DFT results

compound & space group & case & method & remark & result & measured \\
\hline
GeSi$_{13}$ & R3m & - & Tersoff (force field) & - & bulk modulus K 96 GPa & - \\
EuPbTi$_2$O$_6$ & I-42m & in the BaEuTi$_2$O$_6$ lattice & HSE06 & - & magnetization M 0.7 μ_B/atom & - \\
LaScO$_3$ & R-3c & - & GW (G0W0@PBE) & - & calculated band gap 6.2 eV & LaScO3 (Pnma): band gap 6.0 eV (onset of optical conductivity) \\
sphalerite (ZnS) & - & -1.2% (001) biaxial strain & Stillinger-Weber (force field) & - & cell volume per atom 20 Å³ per atom & unstrained ZnS (F-43m): volume 19.84 Å³/atom (diffraction) \\
CdAl & R-3m & in the MgAl lattice & PBE & - & average nearest-neighbour interatomic distance 3.010 angstrom; mean Cd-site bond distance (CN = 12) 3.020 angstrom & - \\
thortveitite (Sc$_2$Si$_2$O$_7$) & - & - & HSEsol & - & calculated band gap 6.3 eV & - \\
CdMnZnSe$_3$ & Imm2 & - & PBEsol & not the ground state & largest on-site spin moment 4.252 μ_B & - \\
Pb$_2$SSe & R-3m & at 0.5 gigapascals & PW91 & - & calculated minimum direct band gap 0.291 eV & PbS0.5Se0.5 (alloy, Fm-3m) at ambient pressure: band gap 0.33 eV (300 K) \\